Computed values

MgZn₃S₄ in No. 6 (under uniaxial strain of -2.4% in the [010] direction) was studied in PET-OMat-S (machine-learned potential), where its average volume per atom equals 20.7 Å³ per atom.
zinc-blende NbN in F-43m was studied in SevenNet-l3i5 (machine-learned potential), where its average volume per atom equals 13.7 Å³ per atom. Measurements on NbN (Fm-3m) find a volume of 10.57 Å³/atom (diffraction).
Mg₂Cd₃Hg₃Te₈ in No. 16 was studied in vdW-DF-cx, where its average volume per atom equals 34.9 Å³ per atom.
SnGe in F-43m was studied in revPBE, where its average volume per atom equals 30.6 Å³ per atom.
Li₅CrGe₂O₈ in No. 5 was studied in PBE+U, where its average volume per atom equals 11.6 Å³ per atom.
Within SCAN, HfO₂ in No. 137 is found to have an average volume per atom of 10.9 Å³ per atom. When HfO2 (P21/c) is measured, the volume is 11.53 Å³/atom (diffraction).
TiTaNbC₃ in No. 164 (P = 2 GPa) was studied in DFT (PBEsol), where its average volume per atom equals 10.6 Å³ per atom.
HfTi3Si4 in Pm (-3% biaxial strain in the (001) plane) was studied in DFT (PBE), where its average volume per atom equals 15.0 Å³ per atom.
Within r2SCAN meta-GGA, Au in Im-3m is found to have an average volume per atom of 17.6 Å³ per atom. As measured, Au (Fm-3m) has a volume of 16.88 Å³/atom (293 K, diffraction).
Ta₃Nb₅N₈ in No. 6 (P = 4 GPa) was studied in DFT (PBEsol), where its average volume per atom equals 10.3 Å³ per atom.
Sr₂ZrSnO₆ in No. 87 (+0.75% biaxial strain parallel to (100)) was studied in DFT (PBEsol), where its average volume per atom equals 13.6 Å³ per atom.
Within AM05, BaPbTi₂O₆ in No. 123 is found to have an average volume per atom of 12.4 Å³ per atom.
Mn₂OS in No. 187 (P = 10 GPa) was studied in LAK (remark: doubtful), where its average volume per atom equals 13.8 Å³ per atom.
Cu₂CdZnO₄ in No. 6 was studied in AM05, where its average volume per atom equals 12.6 Å³ per atom.
GeSnO4 in Cmmm was studied in DFT (PBEsol), where its average volume per atom equals 10.8 Å³ per atom.
Al₂CS in No. 166 (under uniaxial strain of -0.5% in the [11̄00] direction) was studied in DFT (PBE), where its average volume per atom equals 12.2 Å³ per atom.
Within vdW-DF2, pyrite-type PtSb2 in Pa-3 is found to have an average volume per atom of 26.6 Å³ per atom. Experiment gives PtSb2 (Pa-3) a volume of 22.28 Å³/atom (diffraction).
Within PBE+D3(BJ), CdZnTe₂ in No. 115 (+1.2% biaxial strain parallel to (110)) is found to have an average volume per atom of 31.6 Å³ per atom.
Within MACE-MPA-0 (machine-learned potential), Sr₂NbSnO₆ in No. 87 is found to have an average volume per atom of 13.8 Å³ per atom.
AuSbO2 in R-3m was studied in MACE-MPA-0 (machine-learned potential), where its average volume per atom equals 17.7 Å³ per atom.
Li₂O in No. 224 was studied in DFT (PBEsol), where its average volume per atom equals 11.9 Å³ per atom. Experimentally, Li2O (Fm-3m) has a volume of 8.23 Å³/atom (diffraction).
PbHg₃S₄ in No. 160 was studied in MACE-MPA-0 (machine-learned potential), where its average volume per atom equals 29.2 Å³ per atom.
Al₄Te₂SeS in No. 156 (+3% biaxial strain parallel to (0001)) was studied in PBE+D3, where its average volume per atom equals 28.5 Å³ per atom.
Within RPBE, SiO2 in P6222 is found to have an average volume per atom of 14.2 Å³ per atom. As measured, it has a volume of 13.23 Å³/atom (diffraction).
CsMgI₃ in No. 194 was studied in PET-OMat-S (machine-learned potential), where its average volume per atom equals 43.6 Å³ per atom.
Within DFT (PBEsol), Zr₃TiO₈ in No. 21 (-2.25% biaxial strain parallel to (100)) is found to have an average volume per atom of 13.3 Å³ per atom.
CaZn₂Ga₂ in No. 129 was studied in PET-OMAD-S (machine-learned potential), where its average volume per atom equals 18.4 Å³ per atom.
BeSO₄ in No. 216 was studied in MACE-MPA-0 (machine-learned potential), where its average volume per atom equals 15.0 Å³ per atom. In experiments on BeSO4 (I-4), the volume is 11.59 Å³/atom (diffraction).
Within DFT (PBE), Al₂YScO₆ in No. 156 is found to have an average volume per atom of 11.1 Å³ per atom.
Within vdW-DF-C09, B1 AgBr (P21/m before relaxation) is found to have an average volume per atom of 22.9 Å³ per atom. In experiments on AgBr (Fm-3m), the volume is 24.07 Å³/atom (diffraction).
Within DFT (PBEsol), Hf₂P in No. 189 (+3% biaxial strain parallel to (0001)) is found to have an average volume per atom of 17.8 Å³ per atom.
Within DFT (PBEsol), Ta₂Nb₄CN₂ in No. 5 (under uniaxial strain of +1% in the [001] direction) is found to have an average volume per atom of 13.5 Å³ per atom.